First-principles data

Ni12CuZn3 (P4/mmm) | r²SCAN | avg. Bader vol. (Ni): 11.1 Å³ | avg. Bader vol. (Cu): 10.5 Å³ | avg. Bader vol. (Zn): 10.4 Å³
C3H7CoNO7 (P212121) | r2SCAN+U+rVV10 | mean atomic volume: 9.9 Å³/atom; vs lab value: volume 10.21 Å³/atom (293 K, diffraction)
TlCuPaSe4 (P21/m) | r2SCAN+rVV10 | mean atomic volume: 24.7 Å³/atom
cesium carbonate (P21/c) | r²SCAN | compression modulus: 22 GPa
T′-Pr2CuO4 (I4/mmm) | r2SCAN+U | mean Bader effective charge QB of Pr: 2.18 e | mean Bader effective charge QB of Cu: 1.03 e | mean Bader effective charge QB of O: -1.35 e
Sr2Nb2O5N (P4/mmm) | r²SCAN | plasma energy ħω_p: 3.71 eV | Fermi-surface rms average of vF: 5.99 ×10⁵ m/s | ρ0 × λ: 21.4 ×10⁻¹⁶ Ω m² | minimum plasma energy ħω_p: 3.64 eV | plasma frequency along the direction where it is highest: 3.74 eV | product of bulk resistivity and mean free path (ρ0λ) along the optimal axis: 21.3 ×10⁻¹⁶ Ω m²
Fe2Pd5Cu (I4/mmm) | r²SCAN | Fe 3d contribution to N(EF) in states per eV per Fe atom: 0.26 | Pd 4d contribution to N(EF) in states per eV per Pd atom: 0.31 | Cu 3d contribution to N(EF) in states per eV per Cu atom: 0.070
V12PdSn3 (Pmmm), 119Sn nuclear gamma resonance (NGR) spectrum | r²SCAN | average Mössbauer isomer shift (IS) referenced to CaSnO3 or SnO2: 1.46 mm/s